DFT results

rock-salt CdTe (Fm-3m), +1.5% biaxial strain in the (110) plane by MS-B86bl -> electronic DOS in a window of about ±0.2 eV centered on the Fermi energy 0.462 states/eV per atom, avg. Fermi velocity vF 5.465 10⁵ m/s, strain energy per atom 2.353 meV/atom, mean in-plane stress σ∥ (positive = tensile) 1.048 GPa
β-plumbous oxide (No. 57), +1.6% axial strain in the [001] direction by r2SCAN+D3(BJ) -> strain energy per atom 1.299 meV/atom, uniaxial stress (tension positive) 1.373 GPa
CoNiRu6 (No. 65) by HSE06 -> calculated energy band gap 0.00 eV
Ba2Cu3O5 (No. 65) by vdW-DF3-opt2 -> mean atomic volume 15.0 Å^3/atom
ordered Pd4Te0.5Se0.5 (No. 5) by HSE03 -> electronic DOS in a window of about ±0.2 eV centered on the Fermi energy 0.519 states/eV per atom
SnPt3S8 (No. 12), +2.4% biaxial (100) strain at constant perpendicular cell length by r2SCAN+rVV10 -> calculated lowest direct band-gap energy E_dir 1.155 eV
Sr3MnN3 (No. 176), alternating spin-up and spin-down (0001) planes by r2SCAN -> electronic DOS in a window of about ±0.4 eV centered on the Fermi energy 0.419 states/eV per atom, maximum spin magnetic moment on a single atom 1.403 μB, ΔE vs. FM start -0.76 meV per Mn atom
InWN3 (Pmc21), +1% biaxial strain in the (001) plane by PBEsol -> strong-absorption onset (α = 10 μm⁻¹) 1.849 eV, reflectance at 589 nm 43.93 %, real part of the complex refractive index at 589 nm 4.687, extinction coefficient at 589 nm 1.046, real part of the complex refractive index at 193 nm 2.055, extinction coefficient at 193 nm 1.936
cubic Laves phase HoAl2, +3.6% [001] uniaxial strain, lateral dimensions fixed by PBEsol (remark: not the ground state) -> electronic DOS in a window of about ±0.2 eV centered on the Fermi energy 5.576 states/eV per atom, spin polarization around the Fermi energy -88.85 %, maximum spin magnetic moment on a single atom 3.529 μB, strain energy per atom 12.07 meV/atom, uniaxial stress (tension positive) 5.011 GPa [lab value: unstrained HoAl2 (Fd-3m): ordered moment 8.6 μB (for Ho, polarized neutron diffraction)]
ZnIn4P4Se (No. 160) by HSE06 -> mean atomic volume 25.3 Å^3/atom
TlTiSe2 (No. 15) by r2SCAN -> maximum spin magnetic moment on a single atom 0.866 μB
Sc5SeO4 (No. 166) by MACE-MPA-0 (machine-learned potential) -> bulk modulus K 169 GPa